We ran DFT (r2SCAN) on SrLi2O2 in I41/amd (remark: doubtful) and found that its hole conductivity effective mass (directional harmonic mean) is 1.728 m₀. When H3F2 in P1, #1 (at 3 GPa) is calculated with vdW-DF-cx, the mean atomic volume is 9 Å3/atom. We ran PBEsol on HSE06 bands with spin–orbit coupling on LT-TiPtGe (at 10 GPa) and found that its hole mobility at room temperature averaged over x, y and z is 92.08 cm² V⁻¹ s⁻¹. We ran DFT (r2SCAN) on Sc4YN5 in I4/m, #87 and found that its hole conductivity effective mass (directional harmonic mean) is 0.357 m₀, its arithmetic mean of the Voigt and Reuss shear moduli is 153.8 GPa, its polycrystalline Young's modulus (Hill) is 367.0 GPa, its elastic stiffness coefficient c11 is 400.0 GPa and its elastic stiffness coefficient c12 is 98.10 GPa. When CsPtH2 in Cmcm, #63 is calculated with OFR2, the calculated Eg is 0.0 eV. We ran mTASK on AlB2P3 in P3m1, #156 (at 7.5 GPa) and found that its calculated Eg is 0.0 eV. We ran DFT (r2SCAN) on Ca4P2ClBr in P2/m, #10 (on the lattice of Sr4P2ClBr) and found that its lowest zone-center optical phonon frequency (negative if imaginary) is -44.69 1/cm, its direction-averaged optical dielectric constant is 4.586 and its polarization-averaged long-wavelength refractive index is 2.142. We ran hybrid DFT (HSE06) on perovskite KTaO3 (started as P4mm) and found that its calculated direct gap Eg,dir is 4.173 eV. When it is measured, the smallest direct gap is 4.15 eV (295 K, spectroscopic ellipsometry).